Formula  Space group  System  lab value  Theory  Remark  Result
L10 PtCo  P4/mmm  -  volume 13.34 Å³/atom (diffraction)  MEAM (force field)  -  volume 13.5 Å^3/atom
Cs3K  Fm-3m  -  -  DFT (PBEsol)  -  volume 96.9 Å^3/atom
r-boron nitride  -  neutral missing N atom, 50-atom cell  undoped BN (3-layer polytype, R3m): optical gap 5.95 eV (8 K, micro-photoluminescence)  r2SCAN+rVV10  -  calculated largest gap near E_F 2.673 eV; calculated HOMO-LUMO gap 0.531 eV
GaIn₃PSb₃  Pmm2  neutral missing Sb atom (site 2 of 3), 32-atom cell, from the pure elements  -  vdW-DF-cx  doubtful: it includes the strain energy of another functional's geometry  formation enthalpy 1.94 eV